Calculated properties

When C6F4I2 in P21/c, No. 14 (+2% (001) biaxial strain) is calculated with HSE06+D3, the longest F–X distance (X = first-shell neighbor) is 1.338 Å.
We ran PET-OMAD-S (machine-learned potential) on ordered Hf0.5Zr0.5Al2 in F-43m, No. 216 (remark: without LO-TO splitting) and found that its maximum zone-center phonon frequency (no LO-TO splitting) is 485 cm⁻¹.
We ran r²SCAN on MoTiSe2Te2 in P3m1, No. 156 (+1.6% (0001) biaxial strain) (remark: doubtful: the average over energy may be far from the value at the Fermi level itself, and can even change the other way) and found that its N(E) within ~0.2 eV of EF is 0.283 states/eV per atom.
We ran HLE17 on Cr2V3 in I4/mmm, No. 139 and found that its calculated band-gap energy is 0.00 eV.
We ran r2SCAN+D3(BJ)-ATM on AgSbS16F6 in C2/c, No. 15 (at p = 2 GPa) and found that its hole effective mass (harmonic mean over directions) is 2.259 m_0.
We ran GGA-PBEsol on Ag4Au5Pd in P2/m and found that its formation enthalpy is -0.08 eV/atom.
We ran HSE on FeTl2BiO6 in P1, No. 1 (parallel spin alignment) and found that its maximum spin magnetic moment on a single atom is 4.007 Bohr magnetons.
When CB4Cl6O in R3m, No. 160 (at p = 1 GPa) is calculated with evGW0@PBEsol, the calculated lowest direct band-gap energy E_dir is 7.073 eV.
When Cu4CoNb in F-43m, No. 216 (+1.5% (001) biaxial strain) is calculated with BEEF-vdW (remark: doubtful: the average over energy may be far from the value at the Fermi level itself, and can even change the other way), the N(E) within ~0.2 eV of EF is 0.400 states/eV per atom.
We ran GGA-PBEsol on Zn2Au4ScMg in R-3m, No. 166 (R-3m configuration, 50% heteroatomic pairs) and found that its N(E) within ~0.4 eV of EF is 0.368 states/eV per atom and its E_rel (reference: R-3m ordering, 100% unlike pairs) is 17.38 meV/atom.
When GaAl2Mn in P63/mmc, No. 194 (90-degree spiral spin configuration) is calculated with WC (remark: doubtful: it includes the strain energy of another functional's geometry), the relative total energy (ferromagnetic start = 0) is 7.902 meV per Mn atom.
When Al3Ir2 in P63/mmc, No. 194 (at p = 6 GPa) is calculated with r²SCAN, the mean atomic volume is 15.8 Å³ per atom.
We ran rSCAN on InPS3 in Immm, No. 71 and found that its calculated lowest direct band-gap energy E_dir is 2.008 eV.
We ran r2SCAN+D3(BJ) on C6H16Al2Cl4N2 in P-1, No. 2 (at p = 1.5 GPa) and found that its mean atomic volume is 10.2 Å³ per atom.
When ordered Cd0.75Mg0.25S0.5Se0.5 in Cmmm, No. 65 (under uniaxial strain of +0.5% in the [010] direction) is calculated with HSE, the calculated band-gap energy is 0.54 eV.
We ran r²SCAN on In3Cu8Ag in R3m, No. 160 and found that its mean atomic volume is 14.4 Å³ per atom.
We ran HSE on Zn3Pb2S2Se3 in Imm2, No. 44 and found that its calculated band-gap energy is 0.69 eV.
We ran HSE on Ir2FeCr in Pmmm, No. 47 (+1% (001) biaxial strain) (remark: doubtful: the run may have ended in a false, metastable or unconverged electronic or spin state) and found that its total magnetic moment per atom is 0.97 Bohr magnetons per atom.
We ran GGA-PBEsol on AlLuZnSe4 in I-4, No. 82 (at p = 2 GPa) and found that its mean atomic volume is 22.3 Å³ per atom.
When GaYN2 in R-3m, No. 166 is calculated with LDA (remark: without LO-TO splitting), the maximum zone-center phonon frequency (no LO-TO splitting) is 599 cm⁻¹.
We ran SCAN on ScYGe in I4/mmm, No. 139 and found that its N(E) within ~0.2 eV of EF is 1.097 states/eV per atom.
We ran LDA on rhombohedral NbKO3 and found that its electron band mass is 0.45 m_0.
We ran optB88-vdW on Ni2MgO3 in Cmmm, No. 65 and found that its total magnetic moment per atom is 0.11 Bohr magnetons per atom.
We ran r2SCAN+rVV10 on anti-CdI2-type Ti2O and found that its formation enthalpy is -2.06 eV/atom.
We ran r²SCAN on trirutile-type Bi2MgO6 (+1% (001) biaxial strain) and found that its strain along the (001) plane normal is -0.634 %.
When PbIn2CoO6 in R3, No. 146 is calculated with r²SCAN, the total magnetic moment per atom is 0.30 Bohr magnetons per atom.
When SrRuO3 (Pnma) is measured, the ordered moment is 1.4 μB (for Ru, at a low temperature, by neutron diffraction, on a powder). When SrRuO3 in Pnma is calculated with vdW-DF-cx, the N(E) within ~0.4 eV of EF is 0.544 states/eV per atom, the spin polarization P close to the Fermi level is -15.90 % and the maximum spin magnetic moment on a single atom is 1.270 Bohr magnetons.
We ran HSE on ordered Rb0.5Na0.5Mg0.5Cd0.5Bi in Pmm2, No. 25 and found that its calculated band-gap energy is 0.17 eV.
When ZnFeMnMo in F-43m, No. 216 is calculated with LDA, the total magnetic moment per atom is 0.18 Bohr magnetons per atom.
We ran SevenNet-l3i5+D3(BJ) (machine-learned potential) on Sr2NF in Fd-3m and found that its bulk modulus K is 57 GPa.
We ran r2SCAN+D3(BJ) on ordered Sr5N2Se0.5S1.5 in P1, No. 1 (-3% (010) biaxial strain) and found that its hole effective mass (harmonic mean over directions) is 1.611 m_0, its energy relative to the unstrained structure is 15.85 meV/atom and its ⟨σ∥⟩ (tension positive) is -3.478 GPa.
When CsIBr6 in P-1 (started as P1) is calculated with GGA-PBEsol, the relative energy E_rel (reference: P-1 structure) is 0.02 meV/atom.